Crystal	Space group	System	Theory	Remark	Result	experimental value
Ru3As7P5	P1	-	DFT-r2SCAN	-	longest center-to-vertex distance in the P coordination polyhedron 2.464 Å	-
InAl3As3Sb	P3m1	-	LAK	-	hole effective mass (harmonic mean over directions) 0.253 m_e	-
AgTaCl6	R-3	-0.75% biaxial strain in the (0001) plane	PET-OMAD-S+D3(BJ) (machine-learned potential)	-	mean atomic volume 22 A^3/atom	-
TaVNbRu	P4mm	on the lattice of TaVMoRu	DFT-HSE06	without LO-TO splitting	ω_max(Γ) 315 cm-1	-
Ag2KCsO4	C2	-2% biaxial strain parallel to (001)	r2SCAN+D3(BJ)	-	lowest zone-center optical phonon frequency (negative if imaginary) 56.35 cm-1; one-third of the trace of the high-frequency dielectric tensor 3.856; n_avg (long-wavelength limit, mean over directions) 1.964	-
Ti3VC2Sn2	P3m1	-	DFT-r2SCAN	-	ρ 6.522 g cm⁻³; nearest-neighbor distance averaged over all atoms 2.308 Å; a 3.156 Å; unit cell dimension c 13.46 Å; average distance from the Sn site to the atoms in its nearest-neighbour shell 3.003 Å	-
NaNCO	R-3	-	SevenNet-0 (machine-learned potential)	-	mean atomic volume 19 A^3/atom	-
CdMg3S4	P-43m	-1.5% uniaxial strain parallel to [001]	DFT-PBEsol	-	lowest zone-center optical phonon frequency (negative if imaginary) 77.30 cm-1; mean phonon thermal conductivity κ_ph at a temperature of 300 K 10.18 W m⁻¹ K⁻¹; in-plane (⊥ c) lattice thermal conductivity at 300 K 10.22 W m⁻¹ K⁻¹; c-axis lattice thermal conductivity at 300 K 10.09 W m⁻¹ K⁻¹; mean κ_lat of the monoisotopic crystal at T = 300 K 10.46 W m⁻¹ K⁻¹	-
CdS	R3m	+1.5% biaxial strain in the (0001) plane	DFT-PBEsol	without LO-TO splitting	ω_max(Γ) 289 cm-1	CdS (F-43m): highest zone-centre phonon = 246 cm⁻¹ (film, 4.1 nm, 100 K, in situ resonant Raman)
PbZnP2	P-4m2	in the ZnSnP2 lattice	DFT-PBEsol	-	computed band gap 0.0 eV	-
HgTl2SiSe4	I-42m	+3% equibiaxial strain in (100), other strain components zero	DFT-HSE06	without LO-TO splitting	ω_max(Γ) 405 cm-1	-
Li2ZrCl6 (lithium hexachlorozirconate)	R-3	-	rVV10	doubtful	conduction-band effective mass 3.29 m_e	-
Cu4Zn4As3P	I4mm	-	DFT-PBEsol	-	E_f 0.0 eV per atom	-
CdRu2Sc3	P4/mmm	-	rSCAN	doubtful	density of states within about 0.2 eV of the Fermi energy 0.630 states/eV per atom	-
PbSiC3	R-3m	-	optB88-vdW	-	density of states within about 0.2 eV of the Fermi energy 0.115 states/eV per atom	-
HgZr5	P4/mmm	in the Zr5Zn lattice	DFT (LDA)	-	computed band gap 0.0 eV	-
IrY3Mg3Si2	P-62m	-	HSE12s	-	density of states within about 0.2 eV of the Fermi energy 0.399 states/eV per atom	-
TaCaNO2	I4/mcm	-	DFT-PBEsol	-	mean atomic volume 12 A^3/atom	-
Sr2NiI6	C2/m	-	DFT (LDA)	-	largest local magnetic moment (spin contribution) 1.128 μB	-
Pt5TiP	P4/mmm	-	DFT-r2SCAN	-	phonon-limited basal-plane resistivity at 300 K 54.45 μΩ·cm; c-axis electron-phonon resistivity at 300 K 96.55 μΩ·cm; electron-phonon mass enhancement parameter λ 0.423; 300 K electron mean free path 3.498 nm	-
tetragonal silicon(IV) sulfide	I-42d	-	DFT-PBEsol	without LO-TO splitting	ω_max(Γ) 542 cm-1	SiS2 (bulk chain structure of edge-sharing tetrahedra, Ibam): highest zone-centre phonon = 630 cm⁻¹ (Raman)
NbTaZr2O8F2	P2	-	DFT-r2SCAN	-	highest phonon frequency at q = 0 for the cell used in the calculation 906.4 cm-1; mixing enthalpy with respect to P2221 ZrNbO4F and P2221 ZrTaO4F 0.367 meV atom⁻¹	-
MgHgZn2Se4	P3m1	-	DFT-r2SCAN	-	hole effective mass (harmonic mean over directions) 0.316 m_e	-
Mo5Ta3	P-4m2	-	DFT-PBEsol	-	density of states within about 0.2 eV of the Fermi energy 0.525 states/eV per atom; shear modulus (VRH average) 104.7 GPa; aggregate Young's modulus Y (VRH) 276.4 GPa; C11 385.8 GPa; C12 216.3 GPa; C13 165.9 GPa	-